Compound, Space group, Case, Method, Volume [Å³/atom], experimental value
VO2, I41/amd, -, PET-OMat-S (machine-learned potential), 11.4, VO2 (P21/c): volume = 9.84 Å³/atom (diffraction)
Rb2CuAgHfTe4, C222, at 4 GPa, PET-OMat-S (machine-learned potential), 29.8, -